Computed values

Within DFT-HSE06, Bi1 Cl6 V1 (No. 148) (+2% uniaxial deformation along [0001]) is found to have a net moment of 0.25 μB per atom.

Within DFT-PBEsol, Zr5CrN6 (C2/m) (remark: not the ground state) is found to have a net moment of 0.21 μB per atom.

Within AM05, C1 Mn2 (No. 12) (spiral magnetic structure, 90° turn angle) is found to have a net moment of 0.00 μB per atom.

Within DFT-r2SCAN, Co2 Ni1 Pt2 (No. 160) is found to have a net moment of 1.14 μB per atom.

Within r²SCAN+rVV10, iron(III) iodide (FeI3) (No. 148) (keeping the RuI3 lattice) is found to have a net moment of 1.25 μB per atom.

Ge2 La1 Mn1 Ti1 (No. 119) was studied in DFT-r2SCAN (remark: doubtful), where its net moment equals 0.47 μB per atom.

Ac2 Fe1 Na1 Se6 (No. 225) was studied in MS1, where its net moment equals 0.29 μB per atom.

Within DFT (LDA), Co1 Cu1 Ir1 W1 (No. 216) (at 6 GPa) is found to have a net moment of 0.22 μB per atom.

Within DFT-HSE06, Ag1 Fe2 Ni4 Pt1 (No. 123) is found to have a net moment of 1.35 μB per atom.

Within BEEF-vdW, Co5 Ti3 (No. 65) (+1% [001] uniaxial strain, lateral dimensions fixed) is found to have a net moment of 0.11 μB per atom.

Within DFT-HSE06, La4Ga3FeO12 (P-1) is found to have a net moment of 0.25 μB per atom.

Cr1 Mn1 W2 (No. 225) (keeping the Nb2CrMn lattice) was studied in SCAN+rVV10, where its net moment equals 0.42 μB per atom.

1T-CrTe2 (P-3m1) was studied in r²SCAN+SOC, where its net moment equals 0.86 μB per atom. Measurements on it find a saturation moment per atom of 0.5667 μB.

Within r²SCAN+SOC, FePt2Ni (P4/mmm) is found to have a net moment of 1.27 μB per atom.

Ir2 Ni2 Pt3 (No. 160) was studied in DFT-PBEsol, where its net moment equals 0.12 μB per atom.

Within DFT (LDA), Co1 Mn1 Ni2 (No. 12) is found to have a net moment of 0.17 μB per atom.

FePtO3 (Cmmm) was studied in DFT-PBEsol, where its net moment equals 0.60 μB per atom.

Within DFT-PBEsol, Gd1 Mn1 Si1 (No. 129) ((100) plane strained biaxially by +1%, remaining dimensions unchanged) is found to have a net moment of 3.08 μB per atom. In the lab, unstrained Gd1 Mn1 Si1 (P4/nmm) shows a saturation moment per atom of 1.667 μB (magnetisation).

chromium diboride (CrB2) (No. 65) (uudd state) was studied in DFT (LDA), where its net moment equals 0.00 μB per atom.

Within DFT-PBEsol, Cr3 Fe1 Mo2 (No. 166) (keeping the Nb2Cr3Fe lattice) is found to have a net moment of 0.20 μB per atom.

Al1 Co7 (No. 225) (under biaxial strain of +0.75% in the (001) plane) was studied in DFT-PBEsol, where its net moment equals 1.19 μB per atom.

YCo5 (P6/mmm) was studied in DFT-r2SCAN, where its net moment equals 1.31 μB per atom. Experimentally, it has a saturation moment per atom of 1.38 μB (average per Co atom).

Br6 Ca2 Mn1 (No. 148) was studied in DFT-r2SCAN, where its net moment equals 0.56 μB per atom.

Au2 Cr1 (No. 62) was studied in TASK, where its net moment equals 0.00 μB per atom.

Within HSEsol, Co4 Ge3 Hf1 (No. 139) (remark: doubtful: it relaxed to a cell whose proportions differ from the given one's by over 8%) is found to have a net moment of 0.48 μB per atom.

Within DFT-PBEsol, Fe1 Ir1 Ta1 Ti1 (No. 216) is found to have a net moment of 0.38 μB per atom.

Within DFT (LDA), Au5 Co1 Ni2 (No. 139) is found to have a net moment of 0.32 μB per atom.

Ca2 N2 Ni1 (No. 139) (+2.4% [001]/[110] shear strain) was studied in HSEsol, where its net moment equals 0.00 μB per atom.

K2IrCl2Br4 (I4/mmm) was studied in r²SCAN+SOC, where its net moment equals 0.06 μB per atom.

Mn1 Mo5 (No. 65) was studied in DFT-r2SCAN (remark: not the ground state), where its net moment equals 0.42 μB per atom.

Cs2KMoCl6 (Fm-3m) was studied in DFT-r2SCAN, where its net moment equals 0.30 μB per atom.

Within DFT-r2SCAN, Ge1 Mn3 (No. 221) (+3% [001] uniaxial strain, lateral dimensions fixed) is found to have a net moment of 2.35 μB per atom. Experiment gives unstrained Ge1 Mn3 (D0_22, I4/mmm) a saturation moment per atom of 0.23 μB (298 K, composition Mn3.4Ge).